Computed values

Experiment gives MgV2O4 (Fd-3m) at ambient pressure a volume of 10.66 Å³/atom (diffraction).
Q: What does N12 give for MgV2O4 (I41/amd) (at 10 GPa)?
A: The V/N is 9.7 Å³/atom.